Simulation summary

Formula & Space group & Case & measured & Theory & Remark & Result \\
\hline
PtAl2 & I4/mmm & -3% biaxial strain in the (001) plane, other dimensions held & - & r²SCAN & - & min. optical phonon freq. at Γ (imag. as negative) 192.6 1/cm \\
3C-SiC & - & P = 2 GPa & SiC (3C, F-43m) at ambient pressure: electronic permittivity 6.52 (index squared extrapolated to zero photon energy, refractive index extrapolation); SiC (phase not stated) at ambient pressure: size of the birefringence 0.043 (visible); SiC (β, F-43m) at ambient pressure: refractive index 2.576 (polycrystal, at 1152 nm, CVD) & PBEsol+D3(BJ) & - & mean high-frequency relative permittivity 6.976; static refractive index n(0) averaged over directions 2.641; extraordinary minus ordinary refractive index 0.000 \\
NaCl-type NdS & - & - & volume 22.92 Å³/atom (diffraction) & SCAN & - & V/N 23.8 Å³ per atom \\
IrCo2NiAl4 & Pmmm & - & - & r²SCAN & doubtful & V/N 12.1 Å³ per atom \\
TiO2-II & - & -2.4% (010) biaxial strain & - & PET-OMat-S (machine-learned potential) & - & strain energy 13.66 meV/atom; mean in-plane stress σ_∥ (positive = tensile) -8.602 GPa \\
Mg2HfGeO6 & R3 & (0001) plane strained biaxially by +2.25%, remaining dimensions unchanged & - & GGA-PBE & - & mean in-plane stress σ_∥ (positive = tensile) 8.734 GPa \\
ordered Ge0.8Si0.2 & I-4m2 & - & - & revTPSS & - & V/N 22.5 Å³ per atom \\
Sn3SiGe4 & R3 & +2% biaxial strain in the (0001) plane & - & GGA-PBEsol & - & V/N 24.0 Å³ per atom \\
BaY2FeO5 & P4/mbm & - & - & PBE+U & - & V/N 14.1 Å³ per atom \\
ordered In0.25Al0.75N & P3m1 & - & - & GW (G0W0 from PBEsol) & - & calculated bandgap energy 2.41 eV \\
ordered Sc0.5Al0.5N & P-6m2 & keeping the InAlN2 lattice & - & GGA-PBE & - & calculated smallest direct gap 1.594 eV \\
GeSSe & P3m1 & -2.4% (0001) biaxial strain & - & SevenNet-l3i5+D3(BJ) (machine-learned potential) & - & strain energy 11.03 meV/atom; mean in-plane stress σ_∥ (positive = tensile) -3.786 GPa \\
MgAgCu & Imma & - & - & rev-vdW-DF2 & doubtful: it includes the strain energy of another functional's geometry & ΔE_f -0.09 eV/atom \\
HfCoGa & P-62m & -4.5% (10-10) biaxial strain & - & SevenNet-l3i5 (machine-learned potential) & - & V/N 14.9 Å³ per atom \\
ordered Ge0.5Si0.5O2 & P21 & -0.5% (001) biaxial strain & - & HSE06@PBE & - & calculated bandgap energy 6.10 eV \\
NaCl-type SrSe & - & - & volume 30.23 Å³/atom (diffraction) & MACE-MPA-0 (machine-learned potential) & - & V/N 31.2 Å³ per atom \\